First-principles data

When TlGd2CuSe4 [No. 63] is calculated with DFT-HSE06, the calculated band gap Eg is 1.49 eV.

We ran DFT-r2SCAN on Mg2Ge3O8 [C2/m] and found that its net spin moment is 0.00 Bohr magnetons per atom.

We ran DFT-r2SCAN on CuGa2Te4 [I-4] and found that its net spin moment is 0.00 Bohr magnetons per atom.

When the (001) surface of MgIr3 [Imm2] is calculated with DFT-r2SCAN, the surface energy γ is 2.28 J/m^2.

We ran r2SCAN+rVV10 on FeGa3 [P42/mnm] and found that its formation enthalpy is -0.11 eV atom⁻¹. In experiments on FeGa3 (P42/mnm), the formation enthalpy is -99.2 kJ/mol (powder, 298 K, direct synthesis calorimetry).

When a Pd20Sb7(12-32) slab [No. 148] is calculated with r2SCAN+rVV10, the WF is 4.71 eV.

When LaCuTeS [No. 14] is calculated with DD-r2SCANH with spin-orbit coupling, the DD-r2SCANH minimum direct gap minus fundamental gap is 0.00 eV.

We ran r2SCANh on CdSn7Nb8O28 [No. 5] and found that its calculated band gap including spin-orbit coupling is 2.83 eV, its density is 5.67 g cm⁻³ and its formation energy ΔEcp relative to the most competing phases is 116 meV per atom.